Computed values

K2NiF4-type Ca2SiO4 (space group I4/mmm) / PBE0 / volume: 10.6 Å³/atom; vs experimental value: Ca2SiO4 (P21/c): volume = 12.37 Å³/atom (diffraction)
Hf₂YBaN₄ (space group R3̄m) / r²SCAN / volume: 14.2 Å³/atom
OsRu₂W (space group Cmcm) / r²SCAN / volume: 14.2 Å³/atom
Be₂Ru₂Th (space group Fddd) / r²SCAN / volume: 15.7 Å³/atom